Simulation summary

PbBiInCl6 (P-31c) | r2SCAN+rVV10 shifted to the HSE06 gap | long-wavelength limit of the optical refractive index n∞ 2.05 | electronic part of the relative permittivity (εel) 4.21 | refractive index at 589 nm 2.16 | long-wavelength birefringence 0.028 | optical anisotropy Δn (589 nm) 0.021 | Abbe value 12
La2PdSe3 (Pnma) | r2SCAN+rVV10 shifted to the HSE06 gap | long-wavelength limit of the optical refractive index n∞ 3.28 | electronic part of the relative permittivity (εel) 10.8 | refractive index at 589 nm 3.86 | long-wavelength birefringence 0.057 | optical anisotropy Δn (589 nm) 0.173 | direct optical absorption onset E_onset at 1 μm⁻¹ 1.03 eV
KNi2Se3 (R-3m) | r2SCAN shifted to the HSE06 gap | long-wavelength limit of the optical refractive index n∞ 3.37 | electronic part of the relative permittivity (εel) 11.3 | refractive index at 589 nm 3.88 | long-wavelength birefringence 1.109 | optical anisotropy Δn (589 nm) 1.628 | direct optical absorption onset E_onset at 1 μm⁻¹ 1.07 eV
EuNiF5 (C2/c) | r2SCAN+U shifted to the HSE06 gap | long-wavelength limit of the optical refractive index n∞ 1.55 | electronic part of the relative permittivity (εel) 2.39 | refractive index at 589 nm 1.58 | long-wavelength birefringence 0.198 | optical anisotropy Δn (589 nm) 0.264 | Abbe value 17
Pa2VO6 (Pnnm) | r2SCAN shifted to the HSE06 gap | long-wavelength limit of the optical refractive index n∞ 2.36 | electronic part of the relative permittivity (εel) 5.58 | refractive index at 589 nm 2.72 | long-wavelength birefringence 0.297 | optical anisotropy Δn (589 nm) 0.676 | direct optical absorption onset E_onset at 1 μm⁻¹ 1.93 eV
NbNiGa (F-43m) | r2SCAN shifted to the HSE06 gap | long-wavelength limit of the optical refractive index n∞ 5.67 | electronic part of the relative permittivity (εel) 32.1 | refractive index at 589 nm 6.29 | direct optical absorption onset E_onset at 1 μm⁻¹ 0.28 eV | theoretical E_onset − Eg 0.07 eV | direct optical absorption onset E_onset at 10 μm⁻¹ 1.01 eV
LaTa3O9 (P21/m) | r2SCAN shifted to the HSE06 gap | long-wavelength limit of the optical refractive index n∞ 2.12 | electronic part of the relative permittivity (εel) 4.49 | refractive index at 589 nm 2.17 | long-wavelength birefringence 0.109 | optical anisotropy Δn (589 nm) 0.125 | Abbe value 29
SrPbSe2 (P4/mmm) | r2SCAN shifted to the HSE06 gap with spin–orbit coupling | long-wavelength limit of the optical refractive index n∞ 3.49 | electronic part of the relative permittivity (εel) 12.2 | refractive index at 589 nm 3.91 | long-wavelength birefringence 0.110 | optical anisotropy Δn (589 nm) 0.148 | direct optical absorption onset E_onset at 1 μm⁻¹ 0.64 eV
ZnSnP2O7 (P-1) | r2SCAN shifted to the HSE06 gap | long-wavelength limit of the optical refractive index n∞ 1.74 | electronic part of the relative permittivity (εel) 3.03 | refractive index at 589 nm 1.78 | long-wavelength birefringence 0.094 | optical anisotropy Δn (589 nm) 0.118 | Abbe value 29
sanguite (KCuCl3) | r2SCAN+rVV10 shifted to the HSE06 gap | long-wavelength limit of the optical refractive index n∞ 1.82 | electronic part of the relative permittivity (εel) 3.32 | refractive index at 589 nm 1.92 | long-wavelength birefringence 0.270 | optical anisotropy Δn (589 nm) 0.404 | Abbe value 7.5; vs experiment: refractive index 1.9 (at 589 nm, greatest principal value)
Ga2V4O9 (C2/c) | r2SCAN+U shifted to the HSE06 gap | long-wavelength limit of the optical refractive index n∞ 2.21 | electronic part of the relative permittivity (εel) 4.90 | refractive index at 589 nm 2.37 | long-wavelength birefringence 0.122 | optical anisotropy Δn (589 nm) 0.251 | direct optical absorption onset E_onset at 1 μm⁻¹ 2.42 eV
K5U2O4F9 (C2/c) | r2SCAN shifted to the HSE06 gap | long-wavelength limit of the optical refractive index n∞ 1.56 | electronic part of the relative permittivity (εel) 2.42 | refractive index at 589 nm 1.57 | long-wavelength birefringence 0.109 | optical anisotropy Δn (589 nm) 0.111 | Abbe value 55; vs experiment: K5U2O4F9 (phase not stated): refractive index 1.479 (at 589 nm, least principal value)
PuBr3Cl (Imma) | r2SCAN+rVV10 shifted to the HSE06 gap | long-wavelength limit of the optical refractive index n∞ 2.11 | electronic part of the relative permittivity (εel) 4.47 | refractive index at 589 nm 2.34 | long-wavelength birefringence 0.448 | optical anisotropy Δn (589 nm) 0.750 | direct optical absorption onset E_onset at 1 μm⁻¹ 1.88 eV
KEr2Cu3Se5 (Cmcm) | r2SCAN shifted to the HSE06 gap | long-wavelength limit of the optical refractive index n∞ 2.71 | electronic part of the relative permittivity (εel) 7.34 | refractive index at 589 nm 3.04 | long-wavelength birefringence 0.141 | optical anisotropy Δn (589 nm) 0.205 | direct optical absorption onset E_onset at 1 μm⁻¹ 2.41 eV
Li2PuF6 (P-31m) | r2SCAN shifted to the HSE06 gap | long-wavelength limit of the optical refractive index n∞ 1.54 | electronic part of the relative permittivity (εel) 2.37 | refractive index at 589 nm 1.55 | long-wavelength birefringence 0.035 | optical anisotropy Δn (589 nm) 0.037 | Abbe value 64
K2PbHgF8 (P2/m) | r2SCAN shifted to the HSE06 gap | long-wavelength limit of the optical refractive index n∞ 1.53 | electronic part of the relative permittivity (εel) 2.35 | refractive index at 589 nm 1.55 | long-wavelength birefringence 0.085 | optical anisotropy Δn (589 nm) 0.090 | Abbe value 41
V2O3(OH)2 (C2/m) | r2SCAN+U+rVV10 shifted to the HSE06 gap | long-wavelength limit of the optical refractive index n∞ 2.23 | electronic part of the relative permittivity (εel) 4.96 | refractive index at 589 nm 2.38 | long-wavelength birefringence 0.458 | optical anisotropy Δn (589 nm) 0.557 | direct optical absorption onset E_onset at 1 μm⁻¹ 2.64 eV
Sr3Ca3TiS8 (R-3m) | r2SCAN+rVV10 shifted to the HSE06 gap | long-wavelength limit of the optical refractive index n∞ 2.24 | electronic part of the relative permittivity (εel) 5.02 | refractive index at 589 nm 2.43 | long-wavelength birefringence 0.002 | optical anisotropy Δn (589 nm) 0.001 | direct optical absorption onset E_onset at 1 μm⁻¹ 2.59 eV
Mg5(BO3)3F (Pnma) | r2SCAN shifted to the HSE06 gap | long-wavelength limit of the optical refractive index n∞ 1.61 | electronic part of the relative permittivity (εel) 2.59 | refractive index at 589 nm 1.62 | long-wavelength birefringence 0.025 | optical anisotropy Δn (589 nm) 0.025 | Abbe value 83
FrOsF6 (R-3) | r2SCAN shifted to the HSE06 gap | long-wavelength limit of the optical refractive index n∞ 1.59 | electronic part of the relative permittivity (εel) 2.51 | refractive index at 589 nm 1.60 | long-wavelength birefringence 0.012 | optical anisotropy Δn (589 nm) 0.012 | Abbe value 45
(H3O)Cl·H2O (P21/c) | r2SCAN+rVV10 shifted to the HSE06 gap | long-wavelength limit of the optical refractive index n∞ 1.56 | electronic part of the relative permittivity (εel) 2.45 | refractive index at 589 nm 1.58 | long-wavelength birefringence 0.029 | optical anisotropy Δn (589 nm) 0.030 | Abbe value 61
Tl2Rh2PuO6 (C2/m) | r2SCAN shifted to the HSE06 gap | long-wavelength limit of the optical refractive index n∞ 2.74 | electronic part of the relative permittivity (εel) 7.52 | refractive index at 589 nm 2.29 | long-wavelength birefringence 0.298 | optical anisotropy Δn (589 nm) 0.232 | direct optical absorption onset E_onset at 1 μm⁻¹ 1.71 eV
C20H24F6N6O2Si (P-1) | r2SCAN+rVV10 shifted to the HSE06 gap | long-wavelength limit of the optical refractive index n∞ 1.78 | electronic part of the relative permittivity (εel) 3.17 | refractive index at 589 nm 1.85 | long-wavelength birefringence 0.492 | optical anisotropy Δn (589 nm) 0.591 | Abbe value 14
TlUCl6 (C2/m) | r2SCAN+rVV10 shifted to the HSE06 gap | long-wavelength limit of the optical refractive index n∞ 1.89 | electronic part of the relative permittivity (εel) 3.58 | refractive index at 589 nm 1.94 | long-wavelength birefringence 0.024 | optical anisotropy Δn (589 nm) 0.026 | Abbe value 25